| Formula | Symmetry | System | Functional | Remark | Result | expt. |
|---|---|---|---|---|---|---|
| Ag8Ga | I4/mmm, #139 | - | DFT (r2SCAN) | - | lowest optical phonon at the zone centre (negative if imaginary) 80.29 cm⁻¹ | - |
| SrAuGe3 | I4mm | - | DFT-PBEsol | - | volume 21.2 Å³ per atom | - |
| h-MgO | P63/mmc | +0.75% biaxial strain in the (11-20) plane | DFT (r2SCAN) | - | lattice constant a 3.492 Å; lattice constant c 4.206 Å; density 3.038 g/cm³; mean distance to the nearest neighbour 2.008 Å; shortest distance from O to its first shell of neighbours 2.008 Å; longest distance from O to its first shell of neighbours 2.103 Å | unstrained MgO (Fm-3m): density = 3.58 g/cm³ (Irtran 5) |
| LiIrBi2O6 | R3 | - | r²SCAN+rVV10 | - | density of states within about 0.4 eV of the Fermi level 0.452 states/eV per atom | - |
| Ga2B3As3Sb2 | Imm2, #44 | at 16 GPa | DFT-PBEsol | - | lowest optical phonon at the zone centre (negative if imaginary) 34.72 cm⁻¹ | - |
| CsSbBr6 | R-3, #148 | on the lattice of CsSbCl6 | DFT (r2SCAN) | - | lowest optical phonon at the zone centre (negative if imaginary) 53.71 cm⁻¹ | - |
| Ba2Zn2SiPb | P-6m2 | - | MACE-MPA-0 (machine-learned potential) | - | volume 30.7 Å³ per atom | - |
| Zn2Al | C2/m, #12 | - | DFT-PBEsol | - | formation energy 0.03 eV per atom | - |
| Bi4S3 | R-3m, #166 | - | r²SCAN+D3(BJ) | - | density of states within about 0.4 eV of the Fermi level 0.139 states/eV per atom | - |
| BaBiAsO6 | P312, #149 | - | r²SCAN+D3(BJ) | - | electron effective mass 0.51 electron masses | - |
| BaHBrCl | Pm, #6 | -0.5% biaxial strain in the (001) plane | HSE06+BSE | - | binding energy of the lowest direct exciton 0.740 eV; refractive index at 589 nm with excitons 1.936 | - |
| TaRu3 | P63/mmc | - | HSEsol+SOC | - | volume 14.1 Å³ per atom | - |
| AgBC4P2N2 | Cmm2, #35 | - | DFT-PBEsol | - | lattice constant a 8.055 Å; lattice constant b 9.027 Å; lattice constant c 6.032 Å; density 1.944 g/cm³; mean distance to the nearest neighbour 1.457 Å | - |
| Li2TlAsO4 | I-42m, #121 | - | DFT (r2SCAN) | - | volume 13.3 Å³ per atom | - |
| BaSrPtBr | P21/m, #11 | - | DFT (r2SCAN) | - | lowest optical phonon at the zone centre (negative if imaginary) 42.43 cm⁻¹ | - |
| RhSn2 | Fm-3m | - | MACE-MPA-0 (machine-learned potential) | - | volume 21.7 Å³ per atom | RhSn2 (I4/mcm): volume = 19.37 Å³/atom (diffraction) |
| antiperovskite Mn3PtN | - | on the lattice of Mn3CuN | DFT-PBEsol | without LO-TO splitting | highest zone-center phonon 629 cm⁻¹ | - |
| BiAsSe | C2/m, #12 | at 1 GPa | r²SCAN+D3(BJ) | - | lowest optical phonon at the zone centre (negative if imaginary) -35.52 cm⁻¹ | - |
| ordered Cs0.5Na0.5MgAs | P4mm, #99 | - | DFT-PBEsol | - | lowest optical phonon at the zone centre (negative if imaginary) 61.16 cm⁻¹ | - |
| ScTaO4 | I-4m2, #119 | -1.5% uniaxial strain along [001] | DFT (LDA) | - | energy relative to the unstrained cell 1.431 meV/atom; uniaxial stress, positive in tension -2.052 GPa | - |
| ordered Ta0.8Nb0.2N | P-6m2, #187 | - | hybrid DFT (HSE06) | - | volume 10.7 Å³ per atom | - |
| SrRhP | P-6m2, #187 | - | DFT (r2SCAN) | - | formation energy -1.03 eV per atom | - |
| Ag3BiSe4 | P-43m, #215 | - | BLYP | - | density of states within about 0.2 eV of the Fermi level 0.851 states/eV per atom | - |
| ordered CaCd0.5Zn0.5TeSe | Pmm2, #25 | - | r²SCAN+SOC | - | theoretical band gap 1.47 eV | - |
| Si5C | P-6m2 | -2% uniaxial strain along [1-100] | WC | - | density of states within about 0.4 eV of the Fermi level 0.132 states/eV per atom | - |
| LaOsSi3 | Fmm2 | - | PET-OMAD-S (machine-learned potential) | - | highest zone-centre vibration of the computed cell 415.6 cm⁻¹ | - |
| PbSiS2Se2 | C2 | - | PET-OMat-S (machine-learned potential) | - | formation energy -0.29 eV per atom | - |
| Ga2B2AsP3 | Pm, #6 | - | DFT-PBEsol | doubtful: the gap is so narrow that the bands may be inverted | hole mass (harmonic mean over directions) 0.333 m_e | - |
| BaCaGeS4 | P21/m | - | PET-MAD-S 1.6 (machine-learned potential) | - | formation energy -1.68 eV per atom | - |
| LaCo3Cu2 | P6/mmm, #191 | - | WC | - | density of states within about 0.4 eV of the Fermi level 0.946 states/eV per atom; spin polarisation near the Fermi level -56.40 %; largest spin moment on one atom 1.358 μB | - |
| TaRuIrAl | Pmmm, #47 | - | DFT (r2SCAN) | - | density of states within about 0.2 eV of the Fermi level 0.444 states/eV per atom; mean Fermi velocity 5.097 10⁵ m/s | - |
| Mg2ZrCu4Ge | P4/mmm | - | OFR2 | - | formation energy -0.03 eV per atom | - |